Calculated properties

Crystal & Symmetry & Case & Theory & Remark & Result & experimental value \\
\hline
Zr-Ga compound Zr5Ga4 & P6_3/mcm, #193 & Na dopant on a Zr site (Na_Zr) (14-fold site), 1 of 20 replaced & r²SCAN+SOC & - & substitution energy 2.0 eV & - \\
Cu2SiO3 & Cmc21 & - & HSE06 & - & computed band gap 2.9 eV & - \\
Co-Ni-Cu compound CoNi2Cu4 & Immm, #71 & - & PBEsol & - & net moment 0.3 μB per atom & - \\
Hf4SnSe9Te & Cm, #8 & neutral vacant Se site (Va_Se) (site 9 of 9), 30-atom simulation cell, with respect to the elemental phases & rVV10 & - & defect formation energy 2.6 eV & - \\
Zn2SeTe & Cm, #8 & (010)-oriented surface, 4.1 Å thick layer & HSE06 & - & computed band gap 3.3 eV & bulk ZnSe0.5Te0.5 (alloy, F-43m): band gap = 2.3 eV \\
scheelite-type BaMoO4 & - & Ag dopant on a Mo site (Ag_Mo), 1 of 4 replaced & HSE06 & - & mean distance from the doped site to its 4 nearest neighbours 1.939 Å; change in volume per atom 1.029 % & - \\
La2FeMoCu2Al10 & C2 & - & r²SCAN & - & density of states within about 0.4 eV of the Fermi level 0.430 states/eV per atom; spin polarisation near the Fermi level -10.05 % & - \\
magnesium cadmium telluride Mg3Cd5Te8 & Pm, #6 & Bi dopant on a Te site (Bi_Te) (site 4 of 8), 1 of 16 replaced & PBEsol & doubtful: the moment doesn't fit the electron count, so bands are partly filled on this k-mesh & net spin moment of the cell 0.527 μB; largest spin moment on one atom 0.138 μB & - \\
HgZn4Se2Te3 & R3m & (11-20) surface, 6.3 Å film & r²SCAN & - & computed band gap 1.9 eV & - \\
BaSrHfZrO6 & P2_1, #4 & Rb dopant on a Ba site (Rb_Ba), 1 of 4 replaced & TASK & - & computed widest gap near the Fermi level 5.058 eV; computed gap between filled and empty levels 0.000 eV & - \\
Sr2Ca3Pd2 & P-1 & - & r²SCAN+D3(BJ)+SOC & - & density of states within about 0.4 eV of the Fermi level 0.548 states/eV per atom & - \\
PbFCl-type NdSeF & - & - & PBEsol & - & net moment 1.0 μB per atom & - \\
HfLi2Au2Hg & Cm & - & AM05 & - & computed band gap 0.0 eV & - \\
In3Ga4P2As5 & Cm & - & r²SCAN+D3(BJ)-ATM & - & mean electron mass 0.05 electron masses & - \\
strontium calcium telluride Sr4CaTe5 & I4/mmm, #139 & - & PBEsol & - & energy of formation -1.7 eV per atom & - \\
LaYAsSb & R3m, #160 & (11-20)-oriented surface, 6.5 Å thick layer & r²SCAN+SOC & - & electron affinity 3.6 eV & - \\
La3As2S & P-3m1, #164 & (11-20)-oriented surface, 12.8 Å thick layer & r²SCAN+SOC & doubtful & density of states within about 0.2 eV of the Fermi level 0.427 states/eV per atom & - \\
potassium lead tin selenide K2PbSn2Se4 & C2/m, #12 & Ge dopant on a Sn site (Ge_Sn), 1 of 12 replaced & BLYP+D3 & doubtful: it includes the strain energy of another functional's geometry & substitution energy 0.3 eV & - \\
Ca3Mg4 & I4/mmm & (101) surface, 7.4 Å film & WC & doubtful: it includes the strain energy of another functional's geometry & surface energy 0.8 J/m² & - \\
tungsten molybdenum selenide WMoSe4 & R3m, #160 & - & PBEsol & - & computed widest gap near the Fermi level 0.917 eV; computed gap between filled and empty levels 0.917 eV & Mo0.5W0.5Se2 (monolayer, P63/mmc): optical gap = 1.57 eV (monolayer, 300 K, photoluminescence) \\
ScSbSeTe2 & C2/m & neutral Se vacancy (next to 6 Sc), 30-atom cell & LDA & - & density of states within about 0.4 eV of the Fermi level 0.300 states/eV per atom & - \\
Ti8Co2PdSb4 & C2 & Hf substituting for Ti, 1 in 16 & vdW-DF3-opt2 & doubtful: it includes the strain energy of another functional's geometry & substitution energy 0.1 eV & - \\
V-W compound V6W & P-1, #2 & - & LDA & - & density of states within about 0.4 eV of the Fermi level 1.465 states/eV per atom & - \\
Sr3In4Al2 & C2/m & (010) surface, 7.3 Å film & HISS & - & work function 3.6 eV & - \\